Computed values

compound, space group, case, experiment, functional, remark, result
Cd3MgS4, P-4m2, -, -, PBE, -, hole mass (harmonic mean over directions) 0.403 m_e
B1 calcium sulfide, -, external pressure of 1 GPa, -, PW91, -, hole mass (harmonic mean over directions) 0.486 m_e
cadmium diarsenide (CdAs2), I4_122, -, "hole mass 0.346 m_e (tetragonal, single crystal, transverse, cyclotron resonance)", PBEsol, doubtful: the gap is so narrow that the bands may be inverted, hole mass (harmonic mean over directions) 0.167 m_e
cadmium telluride (CdTe), -, external pressure of 4.5 GPa, CdTe (F-43m) at ambient pressure: hole mass 0.72 mₑ (of the heavy hole), r2SCAN, -, hole mass (harmonic mean over directions) 0.217 m_e
TiSiC2, P-4m2, +1% (110) biaxial strain, -, rSCAN, -, "hole mass (harmonic mean over directions) 1.203 m_e; energy relative to the unstrained cell 1.376 meV/atom; mean in-plane stress, positive in tension 2.035 GPa"
antifluorite Li2Se, Fm-3m, -1.6% uniaxial strain along [001], -, PBEsol, -, "hole mass (harmonic mean over directions) 0.545 m_e; shear modulus (Hill average) 27.25 GPa; Young's modulus (Hill average) 65.44 GPa; energy relative to the unstrained cell 0.866 meV/atom; uniaxial stress, positive in tension -0.966 GPa"
InYAl2N4, I-4, -, -, PBEsol, doubtful, hole mass (harmonic mean over directions) 1.374 m_e
wurtzite zinc sulfide, P6_3mc, external pressure of 2.5 GPa, "ZnS (P63mc) at ambient pressure: hole mass 0.49 m_e (in the basal plane, top), shear modulus 33.3 GPa (single crystal), Young's modulus 87.3 GPa (single crystal), C11 122 GPa (single crystal, ultrasonic), C12 66.3 GPa", PBEsol, -, hole mass (harmonic mean over directions) 0.433 m_e; shear modulus (Hill average) 33.37 GPa; Young's modulus (Hill average) 89.06 GPa; elastic constant C11 136.8 GPa; elastic constant C12 71.35 GPa
calcite calcium carbonate, R-3c, -, "shear modulus 31.74 GPa (calcite, 298 K, Hill average of single-crystal stiffnesses, ultrasonic pulse), Young's modulus 85 GPa (calcite), C11 148.06 GPa (calcite, single crystal, 300 K), C12 57.1 GPa (calcite, single crystal, 298 K), C13 54.64 GPa (calcite, single crystal, 300 K)", PBEsol, -, hole mass (harmonic mean over directions) 2.452 m_e; shear modulus (Hill average) 32.59 GPa; Young's modulus (Hill average) 86.24 GPa; elastic constant C11 156.8 GPa; elastic constant C12 64.80 GPa; elastic constant C13 59.79 GPa
NaLi3I4, Pm-3m, -, -, PBE, -, hole mass (harmonic mean over directions) 0.729 m_e; shear modulus (Hill average) 10.96 GPa; Young's modulus (Hill average) 27.40 GPa; highest zone-centre vibration of the computed cell 165.7 cm⁻¹; energy of mixing from NaI and LiI in the Fm-3m structure 20.48 meV/atom; Poisson's ratio (Hill average) 0.250
Ga2AlAs3, I-4m2, -, -, RPBE, -, hole mass (harmonic mean over directions) 0.095 m_e
GaAl2N3, I4/mmm, -, -, LDA, -, hole mass (harmonic mean over directions) 0.732 m_e
HfSiC2, P3m1, -, -, revPBE, -, hole mass (harmonic mean over directions) 0.947 m_e
BN, Fmm2, at 1 GPa, -, GFN1-xTB (tight binding), doubtful, hole mass (harmonic mean over directions) 1.391 m_e
ilmenite-type magnesium metagermanate, -, external pressure of 12 GPa, -, BLYP, -, hole mass (harmonic mean over directions) 2.002 m_e
B3 aluminum phosphide, -, external pressure of 2 GPa, -, rSCAN, -, hole mass (harmonic mean over directions) 0.368 m_e
KLi2Sb, Fm-3m, -, -, r2SCAN, -, hole mass (harmonic mean over directions) 0.273 m_e
KSnP, P6_3mc, -, -, PBEsol+SOC, -, hole mass (harmonic mean over directions) 0.386 m_e
RbLiO, P4/nmm, -, -, r2SCAN, doubtful, hole mass (harmonic mean over directions) 1.434 m_e
sodium chloride (NaCl), -, -, -, WC, -, hole mass (harmonic mean over directions) 1.281 m_e
cubic mercuric fluoride, -, external pressure of 6 GPa, -, PBE+SOC, -, hole mass (harmonic mean over directions) 2.132 m_e
YAlN2, P3m1, +3% (0001) biaxial strain, -, PBEsol+SOC, doubtful, hole mass (harmonic mean over directions) 1.806 m_e
3C-silicon carbide, -, -, hole mass 0.45 m_e (3C), GFN1-xTB (tight binding), -, hole mass (harmonic mean over directions) 0.724 m_e
rutile tin dioxide, P4_2/mnm, external pressure of 1.5 GPa, -, PBE, -, hole mass (harmonic mean over directions) 1.427 m_e
rocksalt rubidium fluoride, -, -, -, rSCAN, doubtful, hole mass (harmonic mean over directions) 2.839 m_e
CdZnSe2, P-4m2, -, -, LDA, -, hole mass (harmonic mean over directions) 0.177 m_e
ScInN2, R-3m, shear strain of +5.4% between the [0001] and [1-100] directions, -, r2SCAN, doubtful, hole mass (harmonic mean over directions) 0.425 m_e
ZrSiC2, P3m1, uniaxially strained by +2.4% along [11-20], -, PBEsol, -, "hole mass (harmonic mean over directions) 0.283 m_e; shear modulus (Hill average) 54.03 GPa; Young's modulus (Hill average) 145.6 GPa; energy relative to the unstrained cell 4.074 meV/atom; uniaxial stress, positive in tension 4.089 GPa"
rubidium azide (RbN3), P4/mmm, -, -, LDA, -, hole mass (harmonic mean over directions) 2.116 m_e; elastic constant C11 42.75 GPa; elastic constant C12 11.60 GPa; elastic constant C13 19.03 GPa; elastic constant C33 88.29 GPa
AgRhO2, R-3m, constrained to the NaRhO2 lattice, -, mBJ, -, hole mass (harmonic mean over directions) 3.415 m_e
zinc oxide (ZnO), -, -, hole mass 0.59 m_e (wurtzite), PBEsol, -, hole mass (harmonic mean over directions) 0.409 m_e
indium phosphide (InP), -, -1% (111) biaxial strain, unstrained InP (F-43m): hole mass 0.4 m_e (298 K), PBEsol, -, "hole mass (harmonic mean over directions) 0.121 m_e; energy relative to the unstrained cell 2.279 meV/atom; mean in-plane stress, positive in tension -1.436 GPa"